First-principles data

| Compound | Symmetry | Functional | Mean atomic volume [Å3/atom] | observed |
|---|---|---|---|---|
| WC-type VN | No. 187 | optB88-vdW | 8.7 | VN (Fm-3m): volume 8.77 Å³/atom (diffraction) |